wurtzite gallium mononitride (P63mc) by PET-MAD-S 1.6 (machine-learned potential) => volume 11 Å³/atom [observed: volume 11.52 Å³/atom (diffraction)]
Ge3 S4 Se2 (P-1) by PBE+D3(BJ) => volume 20 Å³/atom
caesium auride (CsAu) (Pm-3m) by r2SCAN meta-GGA => volume 39 Å³/atom [observed: volume 38.71 Å³/atom (diffraction)]
Co2 Cu1 Mo1 (P4/mmm) by SevenNet-0 (machine-learned potential) (remark: doubtful: it relaxed to a cell whose proportions differ from the given one's by over 8%) => volume 12 Å³/atom
Pt1 S4 Sn1 (C2/m), at 1 GPa by PBE+D3(BJ) => volume 20 Å³/atom
MoSTe (R3m) by DFT-LDA => volume 20 Å³/atom
ordered Hf0.5Ti0.5O2 (C2/m), +3% uniaxial strain along [010] by DFT (PBEsol) => volume 13 Å³/atom
KMnF3 (P4/mmm) by PET-OMat-S (machine-learned potential) => volume 15 Å³/atom [observed: KMnF3 (Pm-3m): volume 14.66 Å³/atom (190 K, diffraction)]
Nb1 O8 Ti3 (Pmm2), +2.4% biaxial strain in the (010) plane by MACE-MPA-0 (machine-learned potential) => volume 18 Å³/atom
Al2 La1 O6 Y1 (I-42m), at 12 GPa by DFT (PBEsol) => volume 10 Å³/atom
Al1 As6 B5 (Amm2) by GFN1-xTB (tight binding) => volume 17 Å³/atom
Al1 In1 P1 Sb1 (Pmm2) by optB88-vdW => volume 28 Å³/atom